HfTi4S4Se6 (P3m1, trigonal), uniaxial strain ε = -3.6% along [1-100] / rVV10 / density of electronic states g(E) within roughly 0.4 eV on either side of the Fermi level: 0.359 states/eV per atom / E(ε) − E(0): 9.524 meV per atom / σ (uniaxial, tension positive): -3.852 GPa
CsZnAs (C2/m, monoclinic), at p = 1 GPa / PBEsol / volume per atom: 30.2 Å^3/atom
KBaAs (F-43m, cubic) / SCAN / formation energy from the elements: -0.92 eV per atom
K4TeSe (P4/mmm) / PBEsol+D3(BJ)-ATM / Voigt–Reuss–Hill shear modulus: 7.79 GPa / E_VRH: 20.44 GPa / C11: 28.11 GPa / C12: 13.16 GPa / C13: 12.72 GPa
Zn4STe3 (Amm2) / r2SCAN (remark: without LO-TO splitting) / highest-frequency Γ mode without LO–TO splitting: 263 cm⁻¹
CsLi2Sb (Pmmn, orthorhombic) / SevenNet-0 (machine-learned potential) / Voigt–Reuss–Hill shear modulus: 10.58 GPa / E_VRH: 25.49 GPa / polycrystalline Poisson's ratio ν (Hill average): 0.204 / isotropic aggregate VP: 2.812 km s⁻¹ / vt (polycrystal): 1.714 km s⁻¹ / θD from the mean sound velocity: 179.5 K
LiBiOSe (P4/nmm, tetragonal) / MACE-MPA-0+D3(BJ) (machine-learned potential) / bulk modulus: 72 GPa
magnesium hexafluorosilicate (Fm-3m, cubic) / r2SCAN (remark: without LO-TO splitting) / highest-frequency Γ mode without LO–TO splitting: 740 cm⁻¹
ZrRuGa (P-62m, hexagonal) / PBEsol / volume per atom: 16.1 Å^3/atom
SrCaRu2Ge2 (P4mm) / PBEsol (remark: doubtful) / ρ(300 K): 68.2 uOhm cm
PtAuAg2 (P4mm, tetragonal) / r2SCAN / basal-plane ρe-ph at 300 K: 3.821 uOhm cm / c-axis electron-phonon resistivity at 300 K: 4.406 uOhm cm / electron-phonon coupling constant λ: 0.211 / electron mean free path at 300 K: 25.74 nm
CaMgAu2In2 (P-3m1) / PET-MAD-S 1.6 (machine-learned potential) (remark: without LO-TO splitting) / highest-frequency Γ mode without LO–TO splitting: 219 cm⁻¹
Mg2SiGeP3Bi (P1, triclinic) / r2SCAN / hole effective mass (harmonic mean over directions): 0.282 m_e / maximum zone-centre vibrational frequency of the computational cell: 451.1 cm⁻¹ / mixing energy relative to Mg2Si2P3Bi and Mg2Ge2P3Bi in the C2 structure: -0.949 meV per atom
MgZr3As (Pm-3m, cubic) / MS2 (remark: doubtful: it includes the strain energy of another functional's geometry) / formation energy from the elements: -0.10 eV per atom
Cu2HgGeTe2SSe (Cm, monoclinic), uniaxial strain ε = -1.2% along [001] / LDA / calculated band gap: 0.00 eV
SnGe3Si6 (I-4m2, tetragonal), uniaxial strain ε = -3% along [110] / LDA / volume per atom: 21.1 Å^3/atom
Cu3Hg2In3Te8 (P-4) / r2SCAN / volume per atom: 31.5 Å^3/atom
WRuCo2 (P4/mmm, tetragonal) / RPA@r2SCAN (remark: doubtful: it includes the strain energy of another functional's geometry) / formation energy from the elements: 0.07 eV per atom
CuS (P63mc), +2.4% biaxial strain in the (0001) plane, other dimensions held / PET-OMat-S (machine-learned potential) / lowest Γ-point phonon frequency excluding acoustic modes (imaginary reported as negative): 22.86 cm⁻¹
TiRhAg2 (I4/mmm, tetragonal), at p = 4.5 GPa / PET-OMat-S (machine-learned potential) / volume per atom: 15.5 Å^3/atom
HfMoNiSi2 (I-4m2) / PBEsol / density of electronic states g(E) within roughly 0.2 eV on either side of the Fermi level: 0.712 states/eV per atom
SnTaS3Se (P3m1, trigonal) / rVV10 / volume per atom: 22.6 Å^3/atom
SiGe3O8 (C2/m, monoclinic) / r2SCAN / volume per atom: 8.9 Å^3/atom
Sr2IrZnC (P4/mmm, tetragonal) / MACE-MPA-0 (machine-learned potential) / formation energy from the elements: -0.20 eV per atom
AgScSnO4 (I-4, tetragonal) / SevenNet-l3i5 (machine-learned potential) / formation energy from the elements: -1.74 eV per atom
LiAuAl2S4 (I-4, tetragonal) / HSE06+BSE / refractive index n at 589 nm with electron-hole interaction: 2.528
A15 Nb3Ge (Pm-3n), +1.5% uniaxial strain along [110] / TM / volume per atom: 16.9 Å^3/atom [measured: unstrained Nb3Ge (Pm-3n): volume = 17.25 Å³/atom (diffraction)]
PdNiTe4 (P2/m) / HSE06+D3(BJ) / θD from the mean sound velocity: 255.2 K
SrBi2S6 (P-31m, trigonal), uniaxial strain ε = +2% along [1-100] / r2SCAN / lattice parameter a: 6.755 angstrom / lattice parameter c: 6.548 angstrom / crystallographic density Dx: 4.559 g/cc / nearest-neighbor distance averaged over all atoms: 2.661 angstrom / d_min(S–first shell): 2.608 angstrom / d_max from S to its first coordination shell: 2.639 angstrom
Y3LuB4 (Cm, monoclinic) / r2SCAN / density of electronic states g(E) within roughly 0.2 eV on either side of the Fermi level: 0.581 states/eV per atom
MnFeNi4 (Pmmm, orthorhombic) / r2SCAN+rVV10 / density of electronic states g(E) within roughly 0.4 eV on either side of the Fermi level: 0.780 states/eV per atom / electron spin polarization in an energy window around EF: -54.38 % / maximum atom-resolved spin moment: 3.613 Bohr magnetons
B3PAsSb (P3m1, trigonal) / r2SCAN / formation energy from the elements: 0.03 eV per atom